DFT results

## cubic spinel Zn2GeO4 (Fd-3m)
DFT-r2SCAN results
atomic volume: 10 A^3/atom
measured: Zn2GeO4 (R-3): volume 13.41 Å³/atom (diffraction)

## monoclinic TaSbO5 (C2/c)
DD-r2SCANH with spin-orbit coupling results
calculated energy band gap: 5.3 eV

## BaTe3 (P-421m)
r2SCAN, without spin-orbit coupling, over all directions results
electron band mass: 0.63 mₑ

## tetragonal yttrium germanide Y11Ge10 (I4/mmm), (1 1 2) facet
DFT-r2SCAN results
workfunction: 3.5 eV

## monoclinic intermetallic Ta2Nb5W5 (C2/m)
DFT-r2SCAN results
atomic volume: 17 A^3/atom

## tetragonal SnHgMgSiP4 (I-4)
r2SCANh results
calculated lowest direct bandgap: 2.06 eV
calculated band gap with SOC: 2.06 eV
mass per unit volume: 4.50 g/cm3
ΔE vs. competing phases: 17 meV/atom

## hexagonal manganese germanide Mn5Ge3 (P6_3/mcm)
r2SCAN+rVV10 results
atomic volume: 14 A^3/atom

## hexagonal lithium ruthenium phosphide LiRu6P4 (P-6m2)
DFT-r2SCAN results
rms electron velocity at the Fermi level: 3.29 10⁵ m/s
plasma frequency along the a axis: 2.19 eV
unscreened plasma frequency along b: 2.19 eV
plasma frequency ωp along c: 3.96 eV

## tetragonal zinc beryllium telluride ZnBeTe2 (P-4m2)
DFT-r2SCAN results
mass per unit volume: 5.36 g/cm3
ΔE vs. competing phases: 19 meV/atom
cohesive energy (E_coh): 2.95 eV/atom

## tetragonal NbTi2La2RbO10 (P4mm), (0 0 1) facet
DFT-r2SCAN results
remark: may be polar
surface energy: 1.1 J/m^2

## Ta4CN3 (Pm-3m)
r2SCAN, intrinsic part, bands filled at 300 K results
r2SCAN spin Hall conductivity with spin polarization parallel to the spin current: 0 ħ/e S/cm
spin Hall conductivity (r2SCAN): -249 ħ/e S/cm

## Hf3AlN (Cmcm), (001) surface
DFT-r2SCAN results
surface energy: 2.1 J/m^2